First-principles data

crystal & space group & measured & functional & volume [Å³ per atom] \\
\hline
Th$_{2}$S$_{3}$ & Pnma & volume = 23.61 Å³/atom (diffraction) & LAK & 24.5 \\
LuPd3 & Pm-3m & volume = 16.43 Å³/atom (diffraction) & PET-OMATPES (a learned potential that was trained on r²SCAN), at its own relaxed structure and not DFT's & 16.5 \\
hexagonal TaB$_{2}$ & - & volume = 8.81 Å³/atom (diffraction) & r²SCAN0 & 9.0 \\
defect chalcopyrite HgGa$_{2}$Se$_{4}$ & - & - & LAK & 27.5 \\
CaTaO$_{2}$N & Pmc2$_{1}$ & - & LDA & 11.8 \\
2-MnP$_{4}$ & - & volume = 14.61 Å³/atom (diffraction) & optB86b-vdW & 14.5 \\
alpha-Al$_{2}$O$_{3}$ & R$\bar{3}$c & volume = 8.49 Å³/atom (298 K, diffraction) & revPBE+D3 & 8.6 \\
BaMn$_{2}$Sb$_{2}$ & I4/mmm & - & B3LYP & 30.3 \\